At the r²SCAN level, Gd3GaN (Pm-3m) shows an average volume per atom of 22.1 Å³ per atom.
At the r2SCAN+rVV10 level, Ni4Na3Se8 (R-3m) shows an average volume per atom of 20.2 Å³ per atom.
At the r2SCAN+rVV10 level, SrSiO2Se (Cm) shows an average volume per atom of 20.4 Å³ per atom.
According to r2SCAN+U, MnCsBr4 (C222_1) has an average volume per atom of 42.2 Å³ per atom.
At the HSE level, Mn2SeS (Pmc21) shows an average volume per atom of 24.0 Å³ per atom.
According to r²SCAN, Zr2ScSrBaN5 (Imm2) has an average volume per atom of 16.7 Å³ per atom.
At the r²SCAN level, OsCa2H6 (Fm-3m) shows an average volume per atom of 10.4 Å³ per atom.
According to PBE0, H-NdBO3 has an average volume per atom of 12.4 Å³ per atom. In the lab, it shows a volume of 12.10 Å³/atom (293 K, diffraction).
According to r²SCAN, Rh5EuH2 (Cmmm) has an average volume per atom of 13.3 Å³ per atom.
At the HSE level, BiCsF4 (P6_3/mmc) shows an average volume per atom of 20.4 Å³ per atom.
According to r²SCAN, Ti3LiO2N2 (C2/m) has an average volume per atom of 9.1 Å³ per atom.
According to HSE, HgLiNaO2 (P4/nmm) has an average volume per atom of 14.9 Å³ per atom.
According to r²SCAN, SnPbInCo3 (P6/mmm) has an average volume per atom of 17.9 Å³ per atom.
According to GGA-PBE, CsB2F7 (P1) has an average volume per atom of 23.9 Å³ per atom.
At the r²SCAN level, stannite-type SnHgCu2Se4 shows an average volume per atom of 24.7 Å³ per atom. In experiments on it, the volume is 24.25 Å³/atom (diffraction).
According to r²SCAN, Ni2BiLiO6 (R3) has an average volume per atom of 10.3 Å³ per atom.
According to r²SCAN, MoMnAs2 (P63/mmc) has an average volume per atom of 17.0 Å³ per atom.
According to r²SCAN, Na3AsF6 (C2/m) has an average volume per atom of 14.3 Å³ per atom.
At the r2SCAN+rVV10 level, LaLi3I3Br3 (P1) shows an average volume per atom of 31.2 Å³ per atom.
At the r2SCAN+rVV10 level, CaFeGe (P4/nmm) shows an average volume per atom of 19.8 Å³ per atom.
According to r²SCAN, Hf3Pd4 (R-3) has an average volume per atom of 17.6 Å³ per atom.
At the r²SCAN level, Fe2MnSiN4 (C2) shows an average volume per atom of 10.8 Å³ per atom.
At the r²SCAN level, CoCaGe (P4/nmm) shows an average volume per atom of 19.1 Å³ per atom.
At the r²SCAN level, CrHgPb2O6 (Cmc2_1) shows an average volume per atom of 16.9 Å³ per atom. When CrHgPb2O6 (P-1) is measured, the volume is 16.56 Å³/atom (293 K, diffraction).
At the r2SCAN+rVV10 level, TaHfTe (P4/nmm) shows an average volume per atom of 22.9 Å³ per atom.
At the r2SCAN+D4 level, AgLuOSe (P4/nmm) shows an average volume per atom of 17.5 Å³ per atom.
According to r2SCAN+U, CrFe2F7 (C2/m) has an average volume per atom of 12.4 Å³ per atom.
According to r²SCAN, IrW2B6 (R-3m) has an average volume per atom of 9.4 Å³ per atom.
According to r²SCAN, NiCoTi4 (P4/mmm) has an average volume per atom of 14.4 Å³ per atom.
According to GGA-PBE, CsNbP2O8 (C2/m) has an average volume per atom of 17.9 Å³ per atom. When it is measured, the volume is 16.70 Å³/atom (diffraction).
At the r²SCAN level, GdH3 (P6_3/mmc) shows an average volume per atom of 10.0 Å³ per atom. Experimentally, GdH3 (P-3c1) has a volume of 10.13 Å³/atom (diffraction).
According to r2SCAN+U, Ca4MnO5 (R-3m) has an average volume per atom of 13.2 Å³ per atom.